First-principles data

GeSb₂Se₂Te₂ (space group R3̄m, no. 166) | DFT (PBEsol) | lowest ω_opt(Γ) (< 0 if imaginary) 30.22 1/cm
ZnHgTe2 (space group R3m), (11-20) surface, 6.8 Å film | PBEsol+D3(BJ) | EA 4.1 eV
Heusler LiPd2Ge (space group Fm-3m), (110) surface, 6.4 Å film | DFT (PBE) | theoretical band-gap energy 0.0 eV; vs measured: bulk LiPd2Ge (Fm-3m): band gap = 0 eV (a metal, no gap)
neodymium nickel silicide (NdNi₂Si₂) (space group I4/mmm, no. 139) | DFT (PBEsol) | net spin moment 0.7 Bohr magnetons per atom
titanium niobium tantalum carbide (Ti₂NbTa₂C₅) (space group R3m, no. 160), Hf_Ta center (site 2 of 2), dopant: Hf, 25% | DFT (PBE) | lattice parameter a 3.146 Å | c lattice constant 38.39 Å | average distance from the dopant site to its 6 nearest neighbors 2.279 Å | ΔV/V (per-atom volumes) 1.128 %
manganese niobium bromide (MnNbBr₆) (space group P3̄1m, no. 162) | rev-vdW-DF2 | lattice parameter a 6.574 Å | c lattice constant 6.106 Å
CoNiSi₂As₂ (112̄0) surface (space group R3m, no. 160), film 8.2 angstroms in thickness | DFT-LDA | density of states N(E) averaged over approximately E_F ± 0.2 eV 0.415 states/eV per atom
GeCrTe₃ (space group R3̄, no. 148) | PBE+rVV10L+U | largest on-site spin moment 3.601 Bohr magnetons; vs measured: ordered moment = 3 μB (layered van der Waals crystal, ferromagnetic, single crystal, for Cr, 10 K, magnetization)